Q: What does PBEsol give for orthorhombic Mn2CoPt2Pd3 [Amm2]?
A: The magnetization M is 1.32 μB/atom.

Task: estimate the PBEsol result for hexagonal chromous sulfide (CrS) [P6_3/mmc] ((0001)-plane biaxial strain: +2.4%).
Answer: lattice strain perpendicular to the (0001) planes -1.812 %

Q: What does LAK give for cubic Cd2Si [Fm-3m]?
A: The near-Fermi-level density of states (DOS, window half-width ≈ 0.2 eV) is 0.168 states/eV per atom and the avg. Fermi velocity vF is 8.248 10⁵ m/s.

Q: What does r2SCAN give for monoclinic ordered Sc0.5Al0.5N [Cm]?
A: The formation energy from the elements is -1.72 eV per atom.

Q: What does PBEsol give for tetragonal Sr3HfSnO7 [I4mm]?
A: The formation energy from the elements is -2.90 eV per atom.

Task: estimate the r2SCAN result for Li4SnSiS6 [P1].
Answer: volume 20.7 Å^3/atom

Task: estimate the r2SCAN result for monoclinic Rb2AsSnH [P2_1/m].
Answer: Debye temperature from elastic constants 156.4 K

Q: What does r2SCAN give for LiICl2 [P63/mmc] (at 2 GPa)?
A: The orientationally averaged effective hole mass (harmonic average) is 0.783 m₀ and the median energy of optical transitions is 6.493 eV.

Q: What does MVS give for tetragonal Al4GaN4As [I-4m2] (+3% [001] uniaxial strain)?
A: The extinction coefficient at 589 nm is 0.193, the n at 193 nm is 3.014 and the extinction coefficient at 193 nm is 1.750.

Q: What does HSE06+D3(BJ) give for Bi2Te3-type indium sesquitelluride?
A: The volume is 28.9 Å^3/atom.
As measured, In2Te3 (F-43m) has a volume of 35.18 Å³/atom (diffraction).

Task: estimate the r2SCAN result for orthorhombic TiNi5 [Cmmm].
Answer: lattice parameter a 3.530 Å, unit-cell parameter b 10.57 Å, lattice parameter c 3.562 Å, ρ_calc 8.534 g/cm^3, average nearest-neighbor distance ⟨dNN⟩ 2.472 Å and shortest Ti–X distance (X in the first shell) 2.496 Å

Task: estimate the HSE06 result for rhombohedral Cd7STe6 [R3m].
Answer: volume 33.8 Å^3/atom